First-principles data

With rSCAN, we obtain for omega-phase Ti a density of states N(E) averaged over approximately E_F ± 0.4 eV of 0.917 states/eV per atom. With GGA-PBEsol, we obtain for Mn2FeNi (P4/mmm) a total magnetic moment per atom of 1.85 μB/atom. In experiments on CaB6 (Pm-3m), the work function is 2.86 eV (thermionic emitter). Calculations on CaB6 (110) (Pm-3m, no. 221) (5.9 Å thick film) with GGA-PBE (remark: doubtful) yield a work function φ of 5.05 eV. Calculations on a strontium substitutional on scandium (site 2 of 2) in Sc3Al2N5 (C2/m, no. 12) (1 of 9 replaced) with GGA-PBEsol yield a substitutional energy of 5.71 eV. With r²SCAN, we obtain for hexagonal Na3Sb (10-10) (P63/mmc, no. 194) (13.9 Å thick film) a work function φ of 3.25 eV. With GGA-PBE, we obtain for AlTaO4 (010) (Pbcn, no. 60) (5.6 Å thick film) (remark: doubtful: it includes the strain energy of another functional's geometry) an E_surf of 0.91 J m⁻². Calculations on marcasite FeTe2 (010) (Pnnm, no. 58) (18.8 Å thick film) with LDA (remark: doubtful: it includes the strain energy of another functional's geometry) yield an E_surf of 1.17 J m⁻². Calculations on a sulfur substitutional on arsenic (site 2 of 5) in In4Ga2PAs5 (P3m1, no. 156) (1 of 15 replaced) with GGA-PBEsol yield a substitutional energy of -0.21 eV. With PBE+D3(BJ), we obtain for the neutral bromine vacancy in Hf2N2ClBr (R3m, no. 160) (24-atom host supercell, chemical potentials taken from the elemental phases) a formation energy of 3.61 eV. Calculations on B3As2Sb (100) (Imm2, no. 44) (5.2 Å thick film) with LDA yield an E_surf of 1.65 J m⁻². In experiments on Sb2Se3 (Pnma), the volume is 27.09 Å³/atom (diffraction). Calculations on Sb2Se3 (Pnma, no. 62) with PET-OMat-S+D3(BJ) (machine-learned potential) yield a volume per atom of 26.4 Å^3/atom. Calculations on Zr5Al2C3 (C2/m) with r²SCAN yield a density of states N(E) averaged over approximately E_F ± 0.4 eV of 0.302 states/eV per atom. With GGA-PBEsol, we obtain for a cobalt substitutional on iron in MgCu2-type ZrFe2 (1 of 16 replaced) a density of states N(E) averaged over approximately E_F ± 0.4 eV of 1.002 states/eV per atom, a spin polarisation in the vicinity of the Fermi level of -19.62 %, a total magnetization of the cell of 22.86 μB and a maximum atom-resolved spin moment of 1.725 μB. With GGA-PBEsol, we obtain for the (111) surface of vacancy-ordered double perovskite Rb2TiCl6 (Fm-3m) (11.4 Å film) an electron affinity χ of 4.45 eV. Calculations on the neutral tantalum vacancy in C15 TaV2 (Fd-3m, no. 227) (calculated in a cell of 24 atoms) with GGA-PBE (remark: doubtful) yield a density of states N(E) averaged over approximately E_F ± 0.4 eV of 1.241 states/eV per atom. With r²SCAN+rVV10, we obtain for a chlorine substitutional on sulfur (next to 3 Zr) in ZrPtS2Se2 (P3m1, no. 156) (1 of 8 replaced) a density of states N(E) averaged over approximately E_F ± 0.4 eV of 0.199 states/eV per atom. Calculations on B1 RbCl (001) (6.7 Å thick film) with r²SCAN yield an E_surf of 0.13 J m⁻². Calculations on Heusler compound CrRu2Si (110) (8.3 Å thick film) with GGA-PBEsol (remark: not the ground state) yield a density of states N(E) averaged over approximately E_F ± 0.2 eV of 0.950 states/eV per atom, a spin polarisation in the vicinity of the Fermi level of 52.65 % and a maximum atom-resolved spin moment of 2.054 μB. With r²SCAN+rVV10, we obtain for the neutral barium vacancy in Ba2TiPbO6 (P4mm, no. 99) (30-atom host supercell, chemical potentials taken from the elemental phases) (remark: doubtful: it includes the strain energy of another functional's geometry) a formation energy of 10.19 eV. With r²SCAN+rVV10, we obtain for the (11-20) surface of MoP (P-6m2) (6.4 Å film) a work function φ of 4.67 eV. With r²SCAN, we obtain for the (11-20) surface of Ga5P3As2 (R3m) (5.9 Å film) a valence band maximum below the vacuum level of 5.49 eV. With PET-OMAD-S (machine-learned potential), we obtain for SrCa4La3 (Im-3m, no. 229) a ΔE_f of 0.16 eV per atom. With LAK, we obtain for alpha-SnO (P4/nmm) a density of states N(E) averaged over approximately E_F ± 0.4 eV of 0.029 states/eV per atom. With revPBE, we obtain for the neutral gallium vacancy (site 3 of 3) in Ga3AlP3As (R3m, no. 160) (calculated in a cell of 32 atoms) a maximum atom-resolved spin moment of 0.116 μB. With PET-OMat-S (machine-learned potential), we obtain for a substitutional manganese dopant in Cu (Fm-3m, no. 225) (1 of 27 replaced) a substitutional energy of 0.38 eV. Calculations on SnGeSi6O16 (C2/m, no. 12) with GGA-PBEsol yield a m_e* of 0.40 mₑ. Calculations on a film with its surfaces parallel to the (11-20) planes of LaGa2 (thickness ~8 Å, Si replacing the outermost Ga atoms) with GGA-PBEsol yield an average nearest-neighbor distance of 2.697 Å, a vertical height h between the lowest and highest atoms of 6.356 Å and a d_NN between a substituted site and the rest of the film of 2.427 Å. Calculations on NiCu3 (11-20) (R-3m, no. 166) (7.5 Å thick film) with GGA-PBEsol yield a density of states N(E) averaged over approximately E_F ± 0.2 eV of 0.624 states/eV per atom, a spin polarisation in the vicinity of the Fermi level of -23.35 % and a maximum atom-resolved spin moment of 0.466 μB. Calculations on a sheet of MoSeTe with r²SCAN yield a harmonic mean of the directional hole effective masses of 0.742 mₑ. Calculations on 4H hexagonal Ag (0001) (16.4 Å thick film) with PBE+D3(BJ) yield a density of states N(E) averaged over approximately E_F ± 0.2 eV of 0.291 states/eV per atom. With GGA-PBE, we obtain for Se substituting for F in H4AsF (P63mc) (1 in 6) a cell length a of 6.436 Å, a c lattice constant of 9.950 Å, a d_avg (doped site to nearest atom) of 1.495 Å and a change in cell volume per atom of 8.158 %. In experiments on Ni3Sn2S2 (R-3m), a = 5.459, c = 13.169 Å (diffraction) and the density is 6.97 g/cm³ (rhombohedral, calculated from X-ray cell). With GGA-PBEsol, we obtain for shandite-type Ni3Sn2S2 (R-3m) a cell length a of 5.421 Å, a c lattice constant of 13.04 Å, a D_calc of 7.172 g/cc, an average nearest-neighbor distance of 2.315 Å and an average distance from Ni to its 2 nearest neighbors of 2.164 Å.